RuCu2Al6 (0001) surface [P-3m1], thickness t = 10.2 Å by r2SCAN => mean distance to the nearest neighbour 2.447 Å, distance between the film's outermost nuclei 7.902 Å, shortest distance between two atoms 2.398 Å
indium antimonide (001) surface [P42/mnm], thickness t = 11.6 Å by HSE06 => calculated band gap 0.77 eV [experimental value: bulk InSb (sphalerite, F-43m): band gap = 0.18 eV (at Γ)]
CrCo2GaC [P4/mmm] by PBEsol => lattice constant a 3.726 Å, lattice constant c 3.792 Å
alabandite (manganese sulfide) by r2SCAN => volume 17.8 Å³ per atom [experimental value: volume = 17.82 Å³/atom (diffraction)]